Computed values

When Mg4STe3 in R3m is calculated with rMS-RPBEl, the orientationally averaged effective hole mass (harmonic average) is 0.534 m0.

We ran PBEsol on half-Heusler TiPtGe in #216 (+1.2% shear strain between [001] and [110]) and found that its orientationally averaged effective hole mass (harmonic average) is 0.670 m0, its strain energy per atom is 0.662 meV/atom and its τ_shear is 1.025 GPa.

When Ta4Ir5Bi5 in #82 (on the lattice of Ta4Ir5Sb5) is calculated with PBEsol, the orientationally averaged effective hole mass (harmonic average) is 0.665 m0.

We ran HSE06 on bismuth selenide in #159 (-1% biaxial strain in the (10-10) plane) (remark: doubtful) and found that its orientationally averaged effective hole mass (harmonic average) is 0.526 m0. When unstrained Bi2Se3 (R-3m) is measured, the hole mass is 0.25 m_e (cyclotron mass, B perpendicular to c).

We ran WC on NaScRuH6 in #216 and found that its orientationally averaged effective hole mass (harmonic average) is 5.386 m0.

We ran vdW-DF on carbon disulfide in #136 (+2.25% biaxial strain in the (001) plane, other dimensions held) (remark: doubtful) and found that its orientationally averaged effective hole mass (harmonic average) is 1.117 m0.

When Cs2CaClI3 in #71 is calculated with PBEsol (remark: doubtful), the orientationally averaged effective hole mass (harmonic average) is 1.414 m0.

We ran rVV10 on C7H9NO2Se in #1 (remark: doubtful) and found that its orientationally averaged effective hole mass (harmonic average) is 3.776 m0.

We ran r2SCAN on Cs2GeCl5Br in #107 (+3% uniaxial strain along [001], other dimensions held) (remark: doubtful) and found that its orientationally averaged effective hole mass (harmonic average) is 1.678 m0.

When CaOF in #12 (+3.6% biaxial strain in the (001) plane) is calculated with PBEsol (remark: doubtful: two programs disagree under PBEsol), the orientationally averaged effective hole mass (harmonic average) is 7.504 m0 and the strain energy per atom is 11.35 meV/atom.

We ran optB88-vdW on C4H4O2 in P-1 (remark: doubtful) and found that its orientationally averaged effective hole mass (harmonic average) is 3.426 m0.

When double perovskite Sr2CoNbO6 in #225 is calculated with WC (remark: doubtful), the orientationally averaged effective hole mass (harmonic average) is 2.960 m0.

When Rb3TcO4 in #121 (+1% uniaxial strain along [100]) is calculated with WC (remark: doubtful), the orientationally averaged effective hole mass (harmonic average) is 5.958 m0.

We ran r2SCAN+D3(BJ) on CuSbSeTe in R-3m and found that its orientationally averaged effective hole mass (harmonic average) is 0.436 m0.

When Na2Sb2TeSe3 in P1 is calculated with LDA (remark: doubtful), the orientationally averaged effective hole mass (harmonic average) is 0.436 m0.

When AgAlSe2O8 in #12 is calculated with r2SCAN (remark: doubtful), the orientationally averaged effective hole mass (harmonic average) is 5.189 m0.

When RbLi2BrCl2 in #71 (+1.6% uniaxial strain along [010], other dimensions held) is calculated with r2SCAN+rVV10 (remark: doubtful), the orientationally averaged effective hole mass (harmonic average) is 1.501 m0.

When NaGaO2 in R-3m (on the lattice of AgGaO2) is calculated with r2SCAN (remark: doubtful), the orientationally averaged effective hole mass (harmonic average) is 1.267 m0.

We ran optB88-vdW on C5H13Cl3N2Cd in #4 (on the lattice of C5H13Cl3N2Zn) and found that its orientationally averaged effective hole mass (harmonic average) is 2.916 m0.

When Li3Y3Pd2PtSi3 in #8 (Cm order) is calculated with SOGGA11, the orientationally averaged effective hole mass (harmonic average) is 0.263 m0 and the energy relative to the ordered Imm2 structure is 0.004 meV/atom.

We ran PBEsol on Al4B3As7 in #160 (on the lattice of Ga4B3As7) and found that its orientationally averaged effective hole mass (harmonic average) is 0.207 m0.

When zinc diphosphide in #33 (at 10 GPa) is calculated with PBEsol, the orientationally averaged effective hole mass (harmonic average) is 0.356 m0. As measured, ZnP2 (P21/c) at ambient pressure has a hole mass of 4.27 m_e (along a, exciton reflectivity and transmission spectra).

When AuTaBr6 in R-3 (at 4 GPa) is calculated with HSE06 (remark: doubtful), the orientationally averaged effective hole mass (harmonic average) is 0.575 m0.

We ran rVV10 on C18H14O2S2 in P-1 (at 2 GPa) and found that its orientationally averaged effective hole mass (harmonic average) is 1.350 m0.

We ran PBEsol on CdZn5S6 in R3 (+1.5% uniaxial strain along [11-20]) and found that its orientationally averaged effective hole mass (harmonic average) is 0.428 m0, its strain energy per atom is 1.097 meV/atom and its uniaxial stress (tension positive) is 1.267 GPa.

When C22H12S4 in #2 (at 3 GPa) is calculated with rVV10 (remark: doubtful: the cell isn't fully relaxed), the orientationally averaged effective hole mass (harmonic average) is 3.617 m0.

When ScLiO2 in #194 is calculated with LDA, the orientationally averaged effective hole mass (harmonic average) is 1.107 m0.

When ytterbium tantalate in #141 is calculated with r2SCAN (remark: 4f levels left out), the orientationally averaged effective hole mass (harmonic average) is 1.964 m0, the arithmetic mean of the Voigt and Reuss shear moduli is 34.22 GPa, the VRH Young's modulus is 95.50 GPa, the elastic stiffness constant C11 is 265.0 GPa and the elastic stiffness constant C12 is 94.56 GPa.

We ran PBEsol on CdAl2O4 in P-42m (remark: doubtful) and found that its orientationally averaged effective hole mass (harmonic average) is 4.604 m0.

When C4H6N2Te2Ge in Pmmn is calculated with r2SCAN+D3(BJ) (remark: doubtful), the orientationally averaged effective hole mass (harmonic average) is 1.310 m0.

When CsPbInBr5Cl in #1 is calculated with PBEsol (remark: doubtful), the orientationally averaged effective hole mass (harmonic average) is 2.040 m0.

We ran r2SCAN on K2CaCl4 in #139 and found that its orientationally averaged effective hole mass (harmonic average) is 2.431 m0.